Calculated properties

We ran GGA-PBEsol on B1 SrTe and found that its bulk modulus is 36 GPa. In the lab, SrTe (Fm-3m) shows a bulk modulus of 39.5 GPa (powder).
We ran PET-OMAD-S+D3(BJ) (machine-learned potential) on As2 B5 P2 Sb1 in No. 119 and found that its bulk modulus is 142 GPa.
When W4Hf3Si5 in Cm is calculated with PET-MAD-S 1.6 (machine-learned potential), the bulk modulus is 162 GPa.
When S3 Te1 W2 in No. 164 (P3m1 order with 5% unlike pairs) is calculated with PET-MAD-S 1.6+D3(BJ) (machine-learned potential), the bulk modulus is 59 GPa.
We ran PET-MAD-S 1.6 (machine-learned potential) on Ag1 Cu1 Sc2 in No. 99 and found that its bulk modulus is 74 GPa.
We ran DFT-LDA on AuCu3-type YSn₃ in No. 221 (on the lattice of YPb3) and found that its bulk modulus is 43 GPa.
We ran MACE-MPA-0 (machine-learned potential) on rock-salt CrN in Fm-3m (remark: not the ground state) and found that its bulk modulus is 145 GPa. As measured, CrN (Fm-3m) has a bulk modulus of 257 GPa (powder, 300 K, synchrotron X-ray diffraction in a large-volume press).
We ran GFN1-xTB (tight binding) on Mo2 Re1 Se8 W1 in No. 25 (remark: doubtful: it relaxed to a cell whose proportions differ from the given one's by over 8%) and found that its bulk modulus is 44 GPa.
When cubic perovskite PbSnO₃ is calculated with optB88-vdW, the bulk modulus is 157 GPa.
We ran PET-MAD-S 1.6 (machine-learned potential) on Ba1 In6 Sr1 in No. 225 and found that its bulk modulus is 32 GPa.
When Ag1 Al2 Co2 in No. 139 is calculated with SevenNet-l3i5 (machine-learned potential) (remark: doubtful: it relaxed to a cell whose proportions differ from the given one's by over 8%), the bulk modulus is 149 GPa.
We ran MACE-MPA-0 (machine-learned potential) on AgTlTe in Pnma and found that its bulk modulus is 31 GPa.
We ran GGA-PBEsol on Te in P3121 and found that its bulk modulus is 37 GPa. Experimentally, it has a bulk modulus of 23.3 GPa (298 K).
When Hf3 Mo2 N5 in No. 71 is calculated with SevenNet-l3i5 (machine-learned potential), the bulk modulus is 244 GPa.
When Lu2PtCoC2 in Pmmm is calculated with MACE-MPA-0 (machine-learned potential), the bulk modulus is 148 GPa.
We ran PET-MAD-S 1.6 (machine-learned potential) on Ag1 Br1 I1 Na1 in No. 160 and found that its bulk modulus is 27 GPa.